{"compound": "HfZrTi2Ni2Ru2", "space_group": "P-4m2", "method": "HSE06", "computed E_gap [eV]": 0.00}
{"compound": "Ru7Co", "space_group": "Fm-3m", "system": "(001) biaxial strain, ε = -1.6%", "method": "HSE12", "computed E_gap [eV]": 0.00}
{"compound": "ZrNbMn2", "space_group": "I41/amd", "system": "nonmagnetic calculation", "method": "r2SCAN", "computed E_gap [eV]": 0.00}
{"compound": "Mg4ZnS5", "space_group": "R3m", "system": "-0.75% uniaxial strain along [11-20]", "method": "LDA", "computed E_gap [eV]": 2.66}
{"compound": "Pd2Ni", "space_group": "I4/mmm", "system": "nonmagnetic calculation", "method": "r2SCAN", "computed E_gap [eV]": 0.00}
{"compound": "C26H8Br2F14N2O4", "space_group": "P-1", "method": "r2SCAN+D4", "computed E_gap [eV]": 1.94}
{"compound": "HfSe3", "space_group": "P21/m", "system": "+1.5% uniaxial deformation along [010]", "measured": "unstrained HfSe3 (ZrSe3 type, P21/m): optical gap 1.02 eV (diffuse reflectance spectroscopy)", "method": "rev-vdW-DF2", "remark": "doubtful: the gap is so narrow that the bands may be crossed or inverted", "computed E_gap [eV]": 0.10}
{"compound": "La2Pd4Al3Si", "space_group": "P-4m2", "system": "(100) biaxial strain, ε = +1.6%", "method": "rMS-RPBEl", "computed E_gap [eV]": 0.00}
{"compound": "Rb4IrS4", "space_group": "C2/m", "method": "HSE06", "remark": "not the ground state; doubtful", "computed E_gap [eV]": 0.79}
{"compound": "NbS2", "space_group": "R-3m", "system": "(0001) biaxial strain, ε = +2.4%", "measured": "unstrained NbS2 (P63/mmc): band gap 0 eV (a metal, no gap)", "method": "rev-vdW-DF2", "computed E_gap [eV]": 0.00}
{"compound": "CIF3", "space_group": "Cmc21", "system": "(010) biaxial strain, ε = -0.75%", "method": "HSEsol", "computed E_gap [eV]": 4.64}
{"compound": "K2GeF6", "space_group": "Fm-3m", "method": "TPSSh", "computed E_gap [eV]": 8.01}
{"compound": "InSbS2", "space_group": "P4/mmm", "method": "HSE06", "computed E_gap [eV]": 0.00}
{"compound": "Mg2Pb3Se3S2", "space_group": "Imm2", "system": "+0.75% uniaxial deformation along [100]", "method": "HSE06", "computed E_gap [eV]": 1.22}
{"compound": "Fe2OTeCl2", "space_group": "Pmmn", "system": "P = 1 GPa", "method": "r2SCAN+rVV10", "computed E_gap [eV]": 0.00}
{"compound": "V7Rh", "space_group": "I4/mmm", "system": "(001) biaxial strain, ε = -3%", "method": "rMS-RPBEl", "computed E_gap [eV]": 0.00}
{"compound": "Cs2Cu2HfSe4", "space_group": "C2", "method": "HSE06", "computed E_gap [eV]": 0.99}
{"compound": "MgZnSe2", "space_group": "I-42d", "method": "HSE06", "computed E_gap [eV]": 3.06}
{"compound": "BaAuSn", "space_group": "Pmmm", "method": "r2SCAN", "computed E_gap [eV]": 0.00}
{"compound": "MoZr2Se3Te3", "space_group": "P3m1", "method": "SG4", "computed E_gap [eV]": 0.00}
{"compound": "Hf3ZrSe8", "space_group": "R-3m", "method": "HSE06+D3(BJ)", "computed E_gap [eV]": 0.99}
{"compound": "Mn3FePt2", "space_group": "P4/mmm", "method": "r2SCAN", "computed E_gap [eV]": 0.00}
{"compound": "Hf3ZrS6Se2", "space_group": "C2/m", "method": "r2SCAN+rVV10", "computed E_gap [eV]": 0.91}
{"compound": "FrCrTe2", "space_group": "R-3m", "method": "PBEsol+SOC", "remark": "doubtful: the gap is so narrow that the bands may be crossed or inverted", "computed E_gap [eV]": 0.13}
{"compound": "Fe10CoPt", "space_group": "P-1", "method": "HISS", "computed E_gap [eV]": 0.00}
{"compound": "TiV2NiSi2", "space_group": "R-3m", "method": "TM", "computed E_gap [eV]": 0.00}
{"compound": "Mg2Ta2Sc", "space_group": "I4/mmm", "method": "N12-SX", "computed E_gap [eV]": 0.00}
{"compound": "double perovskite MgLa2GeO6", "method": "HSE06", "computed E_gap [eV]": 6.14}
{"compound": "Ge3Sn2S3Se7", "space_group": "P3m1", "method": "MS0", "computed E_gap [eV]": 0.00}
{"compound": "Co2Pt3Ni3", "space_group": "Pm", "method": "HSE06", "computed E_gap [eV]": 0.00}
{"compound": "NiTa2H12", "space_group": "P-1", "method": "HSE06", "computed E_gap [eV]": 0.00}
{"compound": "GaAl4N2P3", "space_group": "R3m", "system": "under biaxial strain of +1.6% in the (10-10) plane, other dimensions fixed", "method": "BEEF-vdW", "computed E_gap [eV]": 0.00}